Computed values

crystal, symmetry, case, theory, calculated smallest direct gap [eV], expt.
NaF, Pm-3m, -, HSE06@PBE, 8.142, NaF (Fm-3m): band gap = 11.5 eV
Mg2STe, P3m1, -2% biaxial strain in the (0001) plane, GLLB-SC, 3.204, -
rhombohedral InGa6As7, "R3m, no. 160", at 8 GPa, DFT-PBEsol, 0.550, -
trigonal W2Mo2SeTe7, "P3m1, no. 156", "-3% biaxial strain in the (0001) plane, other dimensions held", HSE06@PBE, 1.296, -
rhombohedral LiBiO3, "R-3c, no. 167", on the lattice of LiNbO3, PBE0@PBE, 3.243, unstrained LiBiO3 (Pccn): optical gap = 1.8 eV (diffuse reflectance)
trigonal AlB5N6, "P3m1, no. 156", -, GW (G₀W₀@PBE), 6.206, -
Cu2AlGaO4, P-3m1, at 3 GPa, revTPSS, 2.276, -
monoclinic YLuCl6, "C2, no. 5", +1% uniaxial strain along [100], PBE+D3(BJ), 4.744, -
tetragonal PbTiO3, P4mm, +1% biaxial strain in the (001) plane, PBE0, 4.700, -
monoclinic HfZrO4, "Pc, no. 7", -, mBJ, 5.070, -
cubic Ag3CuI4, "P-43m, no. 215", "+2.4% biaxial strain in the (110) plane, other dimensions held", GFN1-xTB (tight binding), 2.611, -
tetragonal SnPb4SSe4, "I4mm, no. 107", -, r²SCAN+rVV10, 0.186, -
CoAl2O4, Fd-3m, -3.6% uniaxial strain along [110], DFT (LDA), 0.428, "CoAl2O4 (Fd-3m): band gap = 3.9 eV (powder, nanostructure, diffuse reflectance)"
wurtzite MgSe, "P6_3mc, no. 186", "+4.5% biaxial strain in the (11-20) plane, other dimensions held", HSE03, 2.983, "unstrained MgSe (zincblende, F-43m): band gap = 4.0 eV"
orthorhombic CsCNS, "Pnma, no. 62", +2.4% shear strain between [010] and [001], PBEsol+D3(BJ), 3.915, -
monoclinic YNbO4, "P2_1/c, no. 14", -, HSE06@PBE, 4.122, "YNbO4 (monoclinic fergusonite, C2/c): band gap = 4.55 eV (powder, UV-vis diffuse reflectance)"
monoclinic TaNbAs2O10, "Pm, no. 6", on the lattice of TaNbV2O10, mBJ, 1.676, -
triclinic SiPCl, "P1, no. 1", -, r²SCAN+D3(BJ), 1.054, -
orthorhombic BaTiSe2H2, "Pmm2, no. 25", -, DFT-PBE, 0.663, -
rhombohedral GaInO3, "R3c, no. 161", -, DFT (LDA), 1.717, "GaInO3 (β-Ga2O3 type, C2/m): band gap = 3.3 eV (approximate)"
trigonal La3YO6, "P3m1, no. 156", -2% uniaxial strain along [1-100], HSE06@PBE, 5.904, -
monoclinic Cd4Te3S, "Cm, no. 8", -, r²SCAN+rVV10, 0.795, -
BaSrHf2O6, P4/mmm, -1% biaxial strain in the (001) plane, HSE06@PBE, 5.662, -
monoclinic ZrGeSi4N8, "Pm, no. 6", -2.4% biaxial strain in the (001) plane, PBE0@PBE, 4.410, -
tetragonal Sr2ZrHfO6, "I4/m, no. 87", +3% biaxial strain in the (110) plane, DFT-PBE, 3.702, -
BaSr2O3, P-3m1, -2% uniaxial strain along [0001], GW (G₀W₀@PBE), 4.191, -
2H-AlP, -, -, DFT-PBE, 2.335, AlP (F-43m): smallest direct gap = 3.55 eV (300 K)
tetragonal Ga3AsSb2, "I-4m2, no. 119", -, DFT-r2SCAN, 0.283, -
SnWO5, Pm, -, GW (G₀W₀@PBE), 2.478, -
cubic Al4SbAs3, "P-43m, no. 215", -, DFT-HSE06, 1.409, -
Hf3ZrO8, Amm2, +0.8% biaxial strain in the (100) plane, PBE0@PBE, 7.205, -
tetragonal YSc2InN4, "P4mm, no. 99", -0.75% biaxial strain in the (001) plane, GW (G₀W₀@PBE), 1.137, -